Simulation summary

formula	space group	case	functional	result	experimental value
In2Ag3Sn2	C2/m	-	PBE	a-axis length 5.841 Å; unit-cell parameter b 3.431 Å; c 15.98 Å; crystallographic density D_x 8.268 g/cm³; mean nearest-neighbor separation 2.953 Å; angle between the a and c axes of the conventional cell 97.45 deg	-
Ca2MnGaF9	P2_1	-	PBE+U	a-axis length 5.713 Å; unit-cell parameter b 7.272 Å; c 8.709 Å; angle between the a and c axes of the conventional cell 93.80 deg	-
Ba2PbSn3O9	P4/mmm	under 5 GPa pressure	r²SCAN	a-axis length 4.079 Å; c 12.23 Å; crystallographic density D_x 8.014 g/cm³; mean nearest-neighbor separation 2.203 Å	-
FeMnNi	Fmm2	ε_[100] = +1%, uniaxial	PBE	a-axis length 3.531 Å; unit-cell parameter b 3.565 Å; c 10.57 Å; crystallographic density D_x 8.462 g/cm³; mean nearest-neighbor separation 2.476 Å; smallest first-neighbour distance of iron 2.461 Å	-
RuCuAl4	Cmmm	(100) plane strained biaxially by +1%	LDA	a-axis length 4.362 Å; unit-cell parameter b 8.401 Å; c 4.508 Å; crystallographic density D_x 5.479 g/cm³; mean nearest-neighbor separation 2.550 Å; smallest first-neighbour distance of copper 2.533 Å	-
Pt2SSeTe2	Pm	(001) plane strained biaxially by -1%	rev-vdW-DF2	a-axis length 4.930 Å; unit-cell parameter b 3.863 Å; c 6.805 Å; crystallographic density D_x 9.691 g/cm³; mean nearest-neighbor separation 2.568 Å; smallest first-neighbour distance of sulfur 2.495 Å	-
Hf2Ti4C3N3	Cm	-	r²SCAN	a-axis length 16.05 Å; unit-cell parameter b 3.115 Å; c 5.393 Å; crystallographic density D_x 8.188 g/cm³; mean nearest-neighbor separation 2.172 Å; angle between the a and c axes of the conventional cell 109.6 deg	-
InAuS3	Cc	(001) plane strained biaxially by -1.5%	PBEsol	a-axis length 5.793 Å; unit-cell parameter b 12.43 Å; c 6.465 Å; crystallographic density D_x 6.008 g/cm³; mean nearest-neighbor separation 2.397 Å; smallest first-neighbour distance of sulfur 2.345 Å	-
Cu2CdSnTe2S2	Fmm2	+2% biaxial strain in the (001) plane	PBEsol	a-axis length 8.435 Å; unit-cell parameter b 8.444 Å; c 11.29 Å; crystallographic density D_x 5.597 g/cm³; mean nearest-neighbor separation 2.439 Å; smallest first-neighbour distance of tin 2.509 Å	-
niobium monophosphide (NbP)	I4_1md	ε_[110] = -1%, uniaxial	PBEsol	a-axis length 3.302 Å; c 11.35 Å; crystallographic density D_x 6.649 g/cm³; mean nearest-neighbor separation 2.507 Å; smallest first-neighbour distance of phosphorus 2.507 Å; maximum distance from P to its first-shell neighbors 2.527 Å	unstrained NbP (I41md): a = 3.332 Å; unstrained NbP (tetragonal, I41md): density = 6.5 g/cm³ (298 K)
MgZn2O3	C2/m	(001) plane strained biaxially by -0.75%	PBEsol	a-axis length 15.50 Å; unit-cell parameter b 2.988 Å; c 5.228 Å; crystallographic density D_x 5.897 g/cm³; mean nearest-neighbor separation 2.110 Å; smallest first-neighbour distance of oxygen 2.099 Å	-
diopside (calcium magnesium disilicate)	C2/c	ε_[010] = -1.5%, uniaxial	PBE	a-axis length 9.936 Å; unit-cell parameter b 8.891 Å; c 5.344 Å; crystallographic density D_x 3.176 g/cm³; mean nearest-neighbor separation 1.743 Å; smallest first-neighbour distance of calcium 2.349 Å	CaMgSi2O6 (C2/c): a = 9.752, b = 8.926, c = 5.248 Å (powder XRD, on the paper's own axes); unstrained CaMgSi2O6 (diopside, C2/c): density = 3.31 g/cm³ (single crystal, 298 K)
alpha-trisilicon tetranitride	-	-	PBE	a-axis length 7.810 Å; c 5.660 Å; crystallographic density D_x 3.116 g/cm³; mean nearest-neighbor separation 1.740 Å; smallest separation between any silicon atom and another atom 1.733 Å	a = 7.818, c = 5.591 Å (α, single crystal, X-ray diffraction), density = 3.19 g/cm³ (α, powder, X-ray density, X-ray diffraction)
CdZnTiSe4	I-4	(001) plane strained biaxially by +1.5%	PBEsol	a-axis length 5.651 Å; c 11.15 Å; crystallographic density D_x 5.050 g/cm³; mean nearest-neighbor separation 2.445 Å; smallest first-neighbour distance of selenium 2.402 Å; maximum distance from Se to its first-shell neighbors 2.637 Å	-
GeSi2O6	C2	-	PBEsol	a-axis length 8.659 Å; unit-cell parameter b 4.922 Å; c 5.506 Å; crystallographic density D_x 3.182 g/cm³; mean nearest-neighbor separation 1.639 Å; angle between the a and c axes of the conventional cell 90.64 deg	-
MgZn3S4	P-43m	-1% biaxial strain in the (111) plane	PBE	a-axis length 5.484 Å; crystallographic density D_x 3.511 g/cm³; mean nearest-neighbor separation 2.364 Å; smallest first-neighbour distance of zinc 2.354 Å; maximum distance from Zn to its first-shell neighbors 2.365 Å; ε_zz (z normal to the (111) plane) 0.697 %	-
thallium bismuth ditelluride (TlBiTe2)	R-3m	-	PBE	a-axis length 4.584 Å; c 23.94 Å; crystallographic density D_x 7.645 g/cm³; mean nearest-neighbor separation 3.252 Å	a = 4.526, c = 23.116 Å (CsCl2I type), density = 8.06 g/cm³
Th2SbN2	I4/mmm	-	r²SCAN	a-axis length 4.051 Å; c 13.90 Å; crystallographic density D_x 8.938 g/cm³; mean nearest-neighbor separation 2.603 Å; smallest first-neighbour distance of antimony 3.684 Å; maximum distance from Sb to its first-shell neighbors 4.051 Å	a = 4.049, c = 13.57 Å (X-ray diffraction), density = 9.17 g/cm³ ((Na0.25Bi0.75)2O2Cl type, X-ray density)
In2O3	Pbcn	-	PBE	a-axis length 8.086 Å; unit-cell parameter b 5.593 Å; c 5.685 Å; crystallographic density D_x 7.172 g/cm³; mean nearest-neighbor separation 2.171 Å	a = 7.929, b = 5.482, c = 5.59 Å (powder, on the paper's own axes); In2O3 (D5_3, Ia-3): density = 7.179 g/cm³
ferberite (ferrous tungstate)	-	without spin polarization	PBEsol	a-axis length 4.356 Å; unit-cell parameter b 5.511 Å; c 4.897 Å; crystallographic density D_x 8.579 g/cm³; mean nearest-neighbor separation 1.900 Å	FeWO4 (P2/c): a = 4.725, b = 5.696, c = 4.95 Å (neutron powder diffraction, on the paper's own axes); FeWO4 (ferberite, monoclinic, P2/c): density = 7.52 g/cm³ (X-ray)
CsReN2F2	C2/c	ε_[100] = +2%, uniaxial	PBEsol	a-axis length 9.401 Å; unit-cell parameter b 7.958 Å; c 6.507 Å; crystallographic density D_x 5.628 g/cm³; mean nearest-neighbor separation 2.014 Å; smallest first-neighbour distance of nitrogen 1.744 Å	-
dicalcium germanide (Ca2Ge)	P6_3/mmc	under 2 GPa pressure	PBEsol	a-axis length 5.015 Å; c 6.771 Å; crystallographic density D_x 3.441 g/cm³; mean nearest-neighbor separation 3.048 Å; smallest first-neighbour distance of calcium 2.895 Å; maximum distance from Ca to its first-shell neighbors 3.386 Å	-
magnesium metagermanate (MgGeO3)	C2/m	(001) plane strained biaxially by -1%	PBEsol	a-axis length 12.50 Å; unit-cell parameter b 3.007 Å; c 5.822 Å; crystallographic density D_x 4.495 g/cm³; mean nearest-neighbor separation 1.802 Å; smallest first-neighbour distance of magnesium 2.009 Å	unstrained MgGeO3 (ilmenite, R-3): density = 4.97 g/cm³
Rb4MnCo3F12	Cmmm	-	PBE+U	a-axis length 8.499 Å; unit-cell parameter b 16.65 Å; c 4.217 Å	-
Al2NP	R3m	ordering with Pm symmetry, 50% of pairs unlike	r²SCAN	a-axis length 3.519 Å; c 17.00 Å; crystallographic density D_x 2.734 g/cm³; mean nearest-neighbor separation 2.027 Å	-
BaSrPdO3	Imm2	under 12 GPa pressure	PBEsol	a-axis length 3.511 Å; unit-cell parameter b 3.935 Å; c 12.69 Å; crystallographic density D_x 7.187 g/cm³; mean nearest-neighbor separation 2.152 Å; smallest first-neighbour distance of barium 2.511 Å	-
LiVNBr	P-6m2	under 4 GPa pressure	PBE+D3(BJ)	a-axis length 2.988 Å; c 12.18 Å; crystallographic density D_x 5.355 g/cm³; mean nearest-neighbor separation 2.176 Å; smallest first-neighbour distance of vanadium 2.086 Å; maximum distance from V to its first-shell neighbors 2.504 Å	-
HfWO5	I4mm	-	PBEsol	a-axis length 5.279 Å; c 9.633 Å; crystallographic density D_x 5.472 g/cm³; mean nearest-neighbor separation 1.867 Å	-
WNb2C3	P-3m1	under 2.5 GPa pressure	PBE	a-axis length 3.137 Å; c 7.676 Å; crystallographic density D_x 10.30 g/cm³; mean nearest-neighbor separation 2.207 Å; smallest first-neighbour distance of niobium 2.224 Å; maximum distance from Nb to its first-shell neighbors 2.239 Å	-
SnSi5C6	P3m1	-	PBEsol	a-axis length 3.162 Å; c 15.60 Å; crystallographic density D_x 4.071 g/cm³; mean nearest-neighbor separation 1.901 Å	-
AuAg2Bi2	Cmce	(100) plane strained biaxially by -1.2%	r²SCAN	a-axis length 10.98 Å; unit-cell parameter b 8.648 Å; c 4.908 Å; crystallographic density D_x 11.84 g/cm³; mean nearest-neighbor separation 2.917 Å; smallest first-neighbour distance of silver 2.834 Å	-
PbCdTe2	R-3m	(0001) plane strained biaxially by -0.75%	PBEsol	a-axis length 4.372 Å; c 21.67 Å; crystallographic density D_x 7.983 g/cm³; mean nearest-neighbor separation 3.059 Å; smallest first-neighbour distance of cadmium 3.012 Å; maximum distance from Cd to its first-shell neighbors 3.012 Å	-